Calculated properties

Within WC, AgCl in F-43m is found to have a calculated smallest direct gap of 1.165 eV. Experiment gives AgCl (phase not stated) a smallest direct gap of 5.46 eV (4.2 K, exciton peak plus binding energy, optical absorption).
TiBiFe₂O₆ in R3 (+2% biaxial strain in the (0001) plane, other dimensions held) was studied in PBEsol, where its net magnetic moment equals 0.01 μB/atom.
Within TPSS, BaSrZr₂O₆ in P4/mmm is found to have a calculated smallest direct gap of 3.657 eV.
pyrite-type HAlO₂ was studied in PBEsol, where its volume equals 6.8 Å³/atom. Measurements on HAlO2 (Pnma) find a volume of 7.37 Å³/atom (diffraction).